First-principles data

At the HSE level, a neutral missing Zn atom (v_Zn) (site 2 of 4) in MgCdZn4O6 in P1 (24-atom cell) shows a calculated largest gap near E_F of 1.320 eV, a calculated energy of the lowest unoccupied state relative to the highest occupied state of 0.184 eV, a net magnetic moment of the simulation cell (spin only) of 2 μB and a largest atomic spin magnetic moment of 0.471 μB.
According to HSE06@PBE, Sr8H8Br7Cl in P4mm (far pair) has a calculated largest gap near E_F of 4.847 eV and a calculated energy of the lowest unoccupied state relative to the highest occupied state of 4.847 eV.
According to PBE+D3(BJ), Ga4TeSe2S in R3m has a calculated largest gap near E_F of 0.409 eV and a calculated energy of the lowest unoccupied state relative to the highest occupied state of 0.409 eV.
According to HSE, a neutral Sn vacancy in RbSn2AsBr2 in P-6m2 (24-atom cell) has a calculated largest gap near E_F of 0.789 eV and a calculated energy of the lowest unoccupied state relative to the highest occupied state of 0.789 eV.
According to mBJ, Ta2O5 in Cmmm has a calculated largest gap near E_F of 3.500 eV and a calculated energy of the lowest unoccupied state relative to the highest occupied state of 3.500 eV. As measured, Ta2O5 (phase not stated) has a band gap of 3.9 eV.
At the HSE06@PBE level, a neutral missing O atom (v_O) (site 3 of 3) in theta-Al2O3 (30-atom cell) shows a calculated largest gap near E_F of 4.446 eV and a calculated energy of the lowest unoccupied state relative to the highest occupied state of 4.446 eV. Experimentally, undoped Al2O3 (θ, C2/m) has a band gap of 7.4 eV.
At the B3LYP level, Ga5AlP6 in P3m1 shows a calculated largest gap near E_F of 2.631 eV and a calculated energy of the lowest unoccupied state relative to the highest occupied state of 2.631 eV.
At the AM05 level, P substituting for C (site 5 of 5) in Sn2Si3C5 in P3m1 (1 in 15) shows a calculated largest gap near E_F of 0.822 eV and a calculated energy of the lowest unoccupied state relative to the highest occupied state of 0.000 eV.
According to GGA-PBE, a neutral Hf-on-Zr antisite defect (Hf_Zr) (site 1 of 2) in ordered Hf0.25Zr0.75O2 in Amm2 (24-atom cell) has a calculated largest gap near E_F of 4.250 eV and a calculated energy of the lowest unoccupied state relative to the highest occupied state of 4.250 eV.
At the PBEsol+D3(BJ) level, Ba substituting for La in LaTeCl in P4/nmm (25% Ba) shows a calculated largest gap near E_F of 0.726 eV and a calculated energy of the lowest unoccupied state relative to the highest occupied state of 0.000 eV.
At the HSE level, substitutional Ti on the Sc site (Ti_Sc) in Sc2O2S in P6_3/mmc (1 in 12) shows a calculated largest gap near E_F of 1.588 eV, a calculated energy of the lowest unoccupied state relative to the highest occupied state of 0.794 eV and a largest atomic spin magnetic moment of 0.877 μB.
At the GGA-PBE level, ordered InP0.75As0.25 in R3m shows a calculated largest gap near E_F of 0.264 eV and a calculated energy of the lowest unoccupied state relative to the highest occupied state of 0.264 eV.
According to r2SCAN+D3(BJ), ordered SnS0.5Se1.5 in P2/m has a calculated largest gap near E_F of 0.959 eV and a calculated energy of the lowest unoccupied state relative to the highest occupied state of 0.959 eV.
According to GGA-PBEsol, orthorhombic tridymite (SiO2) in C2221 has a calculated largest gap near E_F of 5.593 eV and a calculated energy of the lowest unoccupied state relative to the highest occupied state of 5.593 eV. In experiments on SiO2 (phase not stated), the band gap is 9.0 eV (indirect).
At the AM05 level, a neutral missing Ga atom (v_Ga) (site 1 of 3) in InGa3Al2N6 in Pm (24-atom cell) (remark: doubtful) shows a calculated largest gap near E_F of 0.640 eV.
At the GGA-PBE level, neutral interstitial Sr (Sr_i) in langasite-type Sr3Ga3Si2TaO14 (46-atom cell) shows a calculated largest gap near E_F of 2.462 eV and a calculated energy of the lowest unoccupied state relative to the highest occupied state of 2.462 eV.
According to GGA-PBEsol, a neutral Li interstitial in BaZnPF in P4/nmm (32-atom cell) has a calculated largest gap near E_F of 0.271 eV and a calculated energy of the lowest unoccupied state relative to the highest occupied state of 0.000 eV.
At the HSE06@PBE level, Zn6S5Se in P3m1 shows a calculated largest gap near E_F of 2.733 eV and a calculated energy of the lowest unoccupied state relative to the highest occupied state of 2.733 eV.
At the DFT-LDA level, Ga3Al9O16N2 in P1 (middle pair) shows a calculated largest gap near E_F of 2.369 eV and a calculated energy of the lowest unoccupied state relative to the highest occupied state of 0.776 eV.
At the GGA-PBEsol level, a neutral missing O atom (v_O) (3-fold site) in BaPbZr2O6 in Amm2 (30-atom cell) shows a calculated largest gap near E_F of 1.462 eV.
According to HSE06@PBE, substitutional C on the N site (C_N) (site 2 of 2) in beta-Si3N4 (1 in 16) has a calculated largest gap near E_F of 2.427 eV, a calculated energy of the lowest unoccupied state relative to the highest occupied state of 1.716 eV, a net magnetic moment of the simulation cell (spin only) of 1 μB and a largest atomic spin magnetic moment of 0.228 μB. In the lab, undoped Si3N4 (amorphous) shows a band gap of 5.0 eV (stoichiometric).
At the revPBE+D3(BJ) level, ordered Mg0.25Zn0.75O in P3m1 shows a calculated largest gap near E_F of 1.246 eV and a calculated energy of the lowest unoccupied state relative to the highest occupied state of 1.246 eV. In the lab, Mg0.25Zn0.75O (alloy, P63mc) shows a band gap of 3.83 eV (film, optical absorption).
At the HSE level, Zr3TiS5Se3 in P3m1 shows a calculated largest gap near E_F of 0.985 eV and a calculated energy of the lowest unoccupied state relative to the highest occupied state of 0.985 eV.
At the HSE level, substitutional Ge on the P site (Ge_P) in Zn2PI in R3m (1 in 7) shows a calculated largest gap near E_F of 1.388 eV and a calculated energy of the lowest unoccupied state relative to the highest occupied state of 0.000 eV.